Crystal & Symmetry & Case & Functional & Remark & Result & measured \\
\hline
Zn₃Mn₂Hf & P4/mmm, no. 123 & - & PET-OMat-S (machine-learned potential) & not the ground state & lowest optical phonon at the zone centre (negative if imaginary) 94.22 cm⁻¹ & - \\
PtIr & I4₁/amd, no. 141 & - & PET-OMAD-S (machine-learned potential) & - & energy of formation 0.05 eV/atom & - \\
C₁₂H₁₆Cl₂AgN₄O₈ & P1̄, no. 2 & - & SCAN+rVV10 & - & density of states within about 0.4 eV of the Fermi level 0.066 states/eV per atom & - \\
PdKCsSi₂ & P6̄m2, no. 187 & - & LMBJ & - & mean electron mass 0.41 m_e & - \\
Al₂MoTi₃ & Cmmm, no. 65 & biaxial ε∥ = -3%, (100) plane & PET-MAD-S 1.6 (machine-learned potential) & - & volume 15.3 Å³/atom & - \\
SrCaSSe & R3m & - & r²SCAN & - & calculated band gap 2.63 eV & - \\
TiMnIrNi & P42/mmc & on the lattice of TiMnIrRu & HSE & - & density of states within about 0.2 eV of the Fermi level 0.304 states/eV per atom; spin polarisation near the Fermi level 96.97 %; largest spin moment on one atom 4.228 μB & - \\
ordered MgSi₀.₅Ge₀.₅PAs & C2, no. 5 & 67% unlike-species pairs, C2 ordering & HSE & - & lattice constant a 8.235 Å; lattice constant b 10.64 Å; lattice constant c 5.790 Å; density 3.318 g/cm³; mean distance to the nearest neighbour 2.364 Å & - \\
Sn₂SrRb₂Se₄ & C2/m, no. 12 & - & SG4 & doubtful & hole mass (harmonic mean over directions) 0.557 m_e & - \\
Ag₃AsS₄ & Pmn2₁, no. 31 & - & r²SCAN & - & energy of formation -0.16 eV/atom & - \\
C₇Br₉N & Fdd2, no. 43 & - & DFT-LDA & doubtful: it includes the strain energy of another functional's geometry & energy of formation 0.04 eV/atom & - \\
BaLiSbICl₅ & P1, no. 1 & - & HSE & - & calculated smallest direct gap 3.820 eV & - \\
Sn₆Si₃C & I4̄m2, no. 119 & - & LAK & doubtful & density of states within about 0.2 eV of the Fermi level 0.179 states/eV per atom & - \\
Sn3Cl8 & P21/c & - & r2SCAN+rVV10 & - & shear modulus (Hill average) 8.63 GPa; Young's modulus (Hill average) 22.30 GPa; Poisson's ratio (Hill average) 0.292 & - \\
SrCd2YTe4 & Cmmm & - & r²SCAN & - & calculated band gap 0.00 eV & - \\
CdTiO3 & Pnma & +1.6% uniaxial strain along [001] & GW (G0W0@PBE) & - & calculated smallest direct gap 3.539 eV; median energy of the optical transitions 6.703 eV & unstrained CdTiO3 (Pnma): band gap = 2.8 eV (powder, diffuse reflectance) \\
CoFe & C2/m & -1.5% biaxial strain in the (001) plane & PBEsol+DMFT & - & calculated band gap 0.00 eV & unstrained CoFe (phase not stated): band gap = 0 eV (metallic, no gap) \\
CuGeF₆ & P3̄1c, no. 163 & - & SevenNet-0 (machine-learned potential) & - & elastic constant C11 55.11 GPa; elastic constant C12 19.04 GPa; elastic constant C13 19.37 GPa; elastic constant C33 89.64 GPa; elastic constant C44 -19.14 GPa & - \\
A15 Nb₃Ge & Pm3̄n, no. 223 & - & GGA-PBEsol & - & lattice constant a 5.102 Å; density 8.786 g/cm³; mean distance to the nearest neighbour 2.626 Å & a = 5.13 Å (A15), density = 8.47 g/cm³ (β-W type, X-ray density) \\
Ga₄Cu₄La₃ & I4̄3m, no. 217 & - & PET-OMat-S (machine-learned potential) & - & energy of formation -0.39 eV/atom & - \\
Ni₃CoSi₈ & Cmmm, no. 65 & - & GGA-PBEsol & - & calculated band gap 0.00 eV & - \\
FeBe₄Si & F4̄3m, no. 216 & - & AM05 & - & lowest optical phonon at the zone centre (negative if imaginary) 277.2 cm⁻¹ & - \\
antiperovskite CuCo₃N & - & - & vdW-DF-C09 & - & calculated band gap 0.00 eV & - \\
HgB₂GeO₆ & R3̄, no. 148 & biaxial ε∥ = -1.5%, (112̄0) plane & GGA-PBEsol & - & volume 9.9 Å³/atom & - \\
SnInAu₆ & Cmmm, no. 65 & - & r²SCAN & - & volume 19.2 Å³/atom & - \\
TaNb2MoCo8 & P3m1 & at 5 GPa & HISS & doubtful: the cell isn't fully relaxed & density of states within about 0.4 eV of the Fermi level 0.402 states/eV per atom; spin polarisation near the Fermi level 1.78 %; largest spin moment on one atom 2.173 μB & - \\
C14H10 & P21 & at 2 GPa & r2SCAN+D3(BJ) & - & lowest optical phonon at the zone centre (negative if imaginary) 38.27 cm⁻¹ & - \\
Ru & Fm3̄m, no. 225 & biaxial ε∥ = -0.5%, (111) plane & DFT-LDA & - & volume 13.1 Å³/atom & unstrained Ru (P63/mmc): volume = 13.55 Å³/atom (diffraction) \\
IrCr₅ & P4/mmm, no. 123 & (001)-plane biaxial strain: +3%, cell clamped out of plane & MACE-MPA-0 (machine-learned potential) & - & energy relative to the unstrained cell 29.98 meV/atom; mean in-plane stress, positive in tension 12.18 GPa & - \\
Np2Pd2In & P4/mbm & - & GGA-PBEsol & not the ground state & bulk modulus 106 GPa & - \\
BiAu₃ & I4/mmm, no. 139 & - & BEEF-vdW & - & volume 21.7 Å³/atom & - \\
PtHfSSe₃ & Cm, no. 8 & - & r2SCAN+D3(BJ) & - & hole mass (harmonic mean over directions) 0.813 m_e; median energy of the optical transitions 3.183 eV & - \\